First-principles data

According to DFT-LDA, cubic Li2RhGa intermetallic [F-43m] has an atomic volume of 12.5 Å³/atom. As measured, it has a volume of 13.72 Å³/atom (diffraction). At the WC level, Hf2InC MAX phase [P63/mmc] shows a density of electronic states g(E) within roughly 0.2 eV on either side of the Fermi level of 0.245 states/eV per atom. According to GGA-PBEsol, Ba2CoWO6 [Fm-3m] has an a of 8.021 angstrom, a mass per unit volume of 7.895 g/cm³ and an average distance from each atom to its closest neighbor of 2.131 angstrom. When Ba2CoWO6 (Fm-3m) is measured, a = 8.103 Å (diffraction). At the GGA-PBEsol level, a sheet of VSe2 (on the lattice of MoSe2) shows a computed electronic band gap of 0.00 eV. According to PW91, orthorhombic Pt2GeSi [Pmc21] ((001)-plane biaxial strain: +3%, cell clamped out of plane) has a computed electronic band gap of 0.00 eV. According to HSE06@PBE, orthorhombic SnGeSSe [Pmc21] ((001)-plane biaxial strain: +2%, cell clamped out of plane) has a computed electronic band gap of 1.24 eV. According to GGA-PBEsol, monoclinic TiNbGe2Si2 [C2] (-0.5% [100] uniaxial strain) has a density of electronic states g(E) within roughly 0.2 eV on either side of the Fermi level of 0.274 states/eV per atom, a strain energy Es of 0.370 meV/atom and a uniaxial stress σ (positive in tension) of -1.536 GPa. According to EAM (force field), trigonal PtCu2 intermetallic [P-3m1] (+1.5% biaxial strain parallel to (0001)) (remark: without LO-TO splitting) has a maximum zone-center phonon frequency (no LO-TO splitting) of 245 1/cm. At the DFT-LDA level, monoclinic SnGeSiS6 [Cc] shows a computed smallest direct gap of 1.792 eV. According to GGA-PBE, wurtzite aluminum nitride (+3.6% biaxial strain parallel to (0001)) has a computed smallest direct gap of 3.463 eV. As measured, unstrained AlN (wurtzite, P63mc) has a band gap of 6.2 eV (298 K). According to PET-OMAD-S (machine-learned potential), cubic NiTa2 intermetallic [Fm-3m] (+0.8% [001] uniaxial strain) has a strain energy Es of 0.172 meV/atom and a uniaxial stress σ (positive in tension) of 0.430 GPa. According to MACE-MPA-0 (machine-learned potential), Heusler VMn2Al [Fm-3m] has an atomic volume of 12.2 Å³/atom. According to MACE-MPA-0 (machine-learned potential), rhombohedral InGa3Sb4 (indium gallium antimonide) [R3m] has an atomic volume of 31.4 Å³/atom. At the GGA-PBEsol level, wurtzite zinc telluride shows a formation energy per atom of -0.39 eV per atom. Experiment gives ZnTe (F-43m) a formation enthalpy of -28.1 kcal/mol, or -0.609 eV/atom (298 K). According to MACE-MPA-0 (machine-learned potential), orthorhombic Ga4AsSb3 [Fmm2] has a formation energy per atom of -0.19 eV per atom. According to WC, Y3AlN4 [Cmmm] (Imma order) (remark: doubtful: it includes the strain energy of another functional's geometry) has an energy relative to the ordered Cmmm structure of 0.001 meV/atom.